Computed values

compound & symmetry & functional & cell volume per atom [Å3/atom] & experimental value \\
\hline
Ga3BO6 & Pna21 & DFT (r2SCAN) & 9.5 & - \\
PbPo6Te2 & R-3 & DFT (r2SCAN) & 36.1 & - \\
NbS & I41md & DFT (r2SCAN) & 15.6 & NbS (P-6m2): volume 15.55 Å³/atom (diffraction) \\
ThAu2Al2 & I4/mmm & DFT (r2SCAN) & 20.4 & - \\
BiBr & Cmcm & r2SCAN+rVV10 & 35.3 & BiBr (C2/m): volume 33.90 Å³/atom (diffraction) \\
RbReO2Cl4 & P1 & DFT (r2SCAN) & 25.0 & - \\
Ti6BeTe2 & P-62m & DFT (r2SCAN) & 17.3 & - \\
Ti3Sn & Cmcm & DFT (r2SCAN) & 18.0 & - \\
BaPt4Ge12 & Im-3 & DFT (r2SCAN) & 19.5 & - \\
indium oxide bromide & Pmmn & vdW-DF-cx & 21.7 & - \\
CaHgO2 & R-3m & DFT (r2SCAN) & 17.2 & - \\
SrPd2H3 & Immm & DFT (r2SCAN) & 11.8 & - \\